DFT results

formula, space group, case, theory, remark, result, experimental value
C2H6Hg, "P2_1/c, no. 14", -, evGW0@r2SCAN, -, calculated minimum direct band gap 6.533 eV, -
C6H14F2N2O10Sn2, P-1, at 2 GPa, HSE06, -, calculated minimum direct band gap 3.764 eV; hole conductivity effective mass (directional harmonic mean) 2.075 m₀, -
In2Te3, "Fmm2, no. 42", -, TASK, -, calculated minimum direct band gap 0.839 eV, In2Te3 (F-43m): smallest direct gap = 1.14 eV (298 K)
gamma-TeO2, "P2_12_12_1, no. 19", +4.5% shear strain between [010] and [100], PBEsol, -, calculated minimum direct band gap 2.976 eV, "unstrained TeO2 (alpha-TeO2 (paratellurite), P41212): smallest direct gap = 3.79 eV (powder, diffuse reflectance spectroscopy)"
Rb2TeSeS4, P1, +1.2% uniaxial strain along [001], HSE06, -, calculated minimum direct band gap 2.076 eV; energy relative to the unstrained structure 0.153 meV/atom; stress along the uniaxial loading direction (positive for tension) 0.124 GPa, -
MgCdS2, "P4/mmm, no. 123", at 6 GPa, r2SCAN0, -, calculated minimum direct band gap 3.836 eV, -
MgZnGeSiAs4, I-4, +2.4% uniaxial strain along [110], r2SCANh, -, calculated minimum direct band gap 1.669 eV, -
Sr2ScO3F, "P4/nmm, no. 129", -, GW (G0W0@r2SCAN), -, calculated minimum direct band gap 5.514 eV, -
SbAs3Se6, "P2_1/m, no. 11", "+1.6% uniaxial strain along [100], other dimensions held", HSE06+D3, -, calculated minimum direct band gap 1.200 eV; energy relative to the unstrained structure 0.652 meV/atom; stress along the uniaxial loading direction (positive for tension) 0.555 GPa, -
C14H8Se2, "Pbca, no. 61", at 2 GPa, LDA, -, calculated minimum direct band gap 2.328 eV, -
RbNa2ReO4, "I-4, no. 82", -, HSE06, -, calculated minimum direct band gap 3.175 eV, -
Ba2Pd3O5, Cmmm, at 20 GPa, HSE06, doubtful, calculated minimum direct band gap 1.091 eV, -
Te, "P3_121, no. 152", -, MS-B86bl, doubtful: the gap is so narrow that the bands may be crossed or inverted, calculated minimum direct band gap 0.157 eV, band gap = 0.33 eV
C10H6Se2, P-1, at 0.5 GPa, r2SCAN+D3(BJ), -, calculated minimum direct band gap 2.384 eV, -
SrSbS4, "P-1, no. 2", +3% biaxial strain in the (001) plane, HSE06, -, calculated minimum direct band gap 1.911 eV, -
Sr2Ca4SeTe5, "C2/m, no. 12", +1% uniaxial strain along [010], HSE06, -, calculated minimum direct band gap 2.988 eV; hole conductivity effective mass (directional harmonic mean) 0.367 m₀; energy relative to the unstrained structure 0.528 meV/atom; stress along the uniaxial loading direction (positive for tension) 0.547 GPa, -